First-principles data

PBEsol run on D022 VAl3, -0.8% uniaxial strain along [110] (remark: doubtful) finished: density of states within about 0.2 eV of the Fermi level = 0.202 states/eV per atom
r²SCAN run on NbSi2 [#181], on the lattice of CrSi2 finished: density of states within about 0.2 eV of the Fermi level = 0.355 states/eV per atom
RPBE run on LuAuGe [P63mc], at 12 GPa finished: density of states within about 0.2 eV of the Fermi level = 0.136 states/eV per atom
PBE run on cubic ZrB finished: density of states within about 0.2 eV of the Fermi level = 0.578 states/eV per atom, mean Fermi velocity = 6.466 10⁵ m/s, Drude plasma energy (mean over directions) = 6.806 eV, resistivity times mean free path, ρλ (mean over directions) = 7.170 10⁻¹⁶ Ω m²
LDA run on TaIrNiAl [#99] finished: density of states within about 0.2 eV of the Fermi level = 0.547 states/eV per atom, mean Fermi velocity = 4.933 10⁵ m/s
RPBE run on TiAl2 [#164] finished: density of states within about 0.2 eV of the Fermi level = 0.970 states/eV per atom, mean Fermi velocity = 3.764 10⁵ m/s
vdW-DF-C09 run on LaIn3 [#221] finished: density of states within about 0.2 eV of the Fermi level = 0.481 states/eV per atom
r²SCAN run on B2 RuGa [Pm-3m] finished: density of states within about 0.2 eV of the Fermi level = 0.850 states/eV per atom, mean Fermi velocity = 4.972 10⁵ m/s
PBE run on W [Im-3m], -2% biaxial strain in the (111) plane finished: density of states within about 0.2 eV of the Fermi level = 0.459 states/eV per atom, mean Fermi velocity = 8.411 10⁵ m/s, Drude plasma energy (mean over directions) = 8.017 eV, Drude plasma energy (in the basal plane) = 8.028 eV, Drude plasma energy (along c) = 7.995 eV, resistivity times mean free path, ρλ (mean over directions) = 7.598 10⁻¹⁶ Ω m²; vs measured: W (Im-3m): product of resistivity and mean free path 10.1 10⁻¹⁶ Ω m² (film, by Fuchs' model, Fuchs-Sondheimer fit of resistivity against thickness); unstrained W (Im-3m): plasma energy 6.41 eV (Drude fit by eye to infrared optical constants), plasma energy 6.4 eV, plasma energy 6.2 eV (295 K, Drude fit)
PBEsol run on RuNi [#166] finished: density of states within about 0.2 eV of the Fermi level = 1.313 states/eV per atom, mean Fermi velocity = 3.711 10⁵ m/s, Drude plasma energy (mean over directions) = 7.551 eV, Drude plasma energy (in the basal plane) = 7.953 eV, Drude plasma energy (along c) = 6.676 eV, resistivity times mean free path, ρλ (mean over directions) = 4.598 10⁻¹⁶ Ω m²
LDA run on Ti2CSn MAX phase, +2% uniaxial strain along [0001], other dimensions held finished: density of states within about 0.2 eV of the Fermi level = 0.472 states/eV per atom, energy relative to the unstrained cell = 4.763 meV/atom, uniaxial stress, positive in tension = 5.372 GPa
r²SCAN run on TiNbC [R3m] finished: density of states within about 0.2 eV of the Fermi level = 0.700 states/eV per atom, mean Fermi velocity = 3.484 10⁵ m/s, Drude plasma energy (mean over directions) = 4.456 eV, Drude plasma energy (in the basal plane) = 4.229 eV, Drude plasma energy (along c) = 4.880 eV, resistivity times mean free path, ρλ (mean over directions) = 10.28 10⁻¹⁶ Ω m²
LDA run on NaCl-type YS, at 1.5 GPa finished: density of states within about 0.2 eV of the Fermi level = 0.419 states/eV per atom, mean Fermi velocity = 9.352 10⁵ m/s, shear modulus (Hill average) = 54.64 GPa, Young's modulus (Hill average) = 142.0 GPa, elastic constant C11 = 298.0 GPa, elastic constant C12 = 27.68 GPa; vs measured: YS (Fm-3m): shear modulus 48.9 GPa (from the elastic constants, on a single crystal); YS (Fm-3m) at ambient pressure: Young's modulus 125.5 GPa (single crystal, isotropic average of ultrasonic single-crystal elastic constants), C11 250 GPa, C12 20 GPa
PBEsol run on V3MoAl2N2 [#156] finished: density of states within about 0.2 eV of the Fermi level = 0.705 states/eV per atom
revPBE run on TiNbMoAl [#216], on the lattice of TiNbMoRu (remark: doubtful) finished: density of states within about 0.2 eV of the Fermi level = 0.341 states/eV per atom
PBE run on WC-type MoC finished: density of states within about 0.2 eV of the Fermi level = 0.214 states/eV per atom, mean Fermi velocity = 5.602 10⁵ m/s, Drude plasma energy (mean over directions) = 4.170 eV, Drude plasma energy (in the basal plane) = 4.334 eV, Drude plasma energy (along c) = 3.820 eV, resistivity times mean free path, ρλ (mean over directions) = 16.57 10⁻¹⁶ Ω m²
PBEsol run on AlB2-type LuB2 [P6/mmm] finished: density of states within about 0.2 eV of the Fermi level = 0.290 states/eV per atom, mean Fermi velocity = 6.879 10⁵ m/s, shear modulus (Hill average) = 185.0 GPa, Young's modulus (Hill average) = 417.8 GPa, elastic constant C11 = 451.4 GPa, elastic constant C12 = 49.43 GPa
PBEsol run on WMoCSi [#156] finished: density of states within about 0.2 eV of the Fermi level = 0.344 states/eV per atom, mean Fermi velocity = 4.468 10⁵ m/s, shear modulus (Hill average) = 170.6 GPa, Young's modulus (Hill average) = 427.3 GPa, elastic constant C11 = 446.8 GPa, elastic constant C12 = 180.5 GPa
r²SCAN run on NiAs-type SnCu, -2.4% biaxial strain in the (0001) plane finished: density of states within about 0.2 eV of the Fermi level = 0.300 states/eV per atom, mean Fermi velocity = 11.53 10⁵ m/s, Drude plasma energy (mean over directions) = 8.335 eV, Drude plasma energy (in the basal plane) = 8.683 eV, Drude plasma energy (along c) = 7.592 eV, resistivity times mean free path, ρλ (mean over directions) = 9.050 10⁻¹⁶ Ω m²
PBEsol run on YPd2Pb [#225], on the lattice of YPd2Sn finished: density of states within about 0.2 eV of the Fermi level = 0.492 states/eV per atom, mean Fermi velocity = 5.477 10⁵ m/s
PBEsol run on rock salt ScS, +1% biaxial strain in the (111) plane finished: density of states within about 0.2 eV of the Fermi level = 0.509 states/eV per atom, mean Fermi velocity = 7.445 10⁵ m/s, Drude plasma energy (mean over directions) = 6.698 eV, Drude plasma energy (in the basal plane) = 6.683 eV, Drude plasma energy (along c) = 6.728 eV, resistivity times mean free path, ρλ (mean over directions) = 8.672 10⁻¹⁶ Ω m²
PBEsol run on B2AlNP2 [#44] finished: density of states within about 0.2 eV of the Fermi level = 0.130 states/eV per atom
r²SCAN run on CuRu3 [#123] finished: density of states within about 0.2 eV of the Fermi level = 1.201 states/eV per atom, mean Fermi velocity = 4.075 10⁵ m/s
LDA (VWN) run on NbWGe4 [#123], on the lattice of VWGe4 finished: density of states within about 0.2 eV of the Fermi level = 0.283 states/eV per atom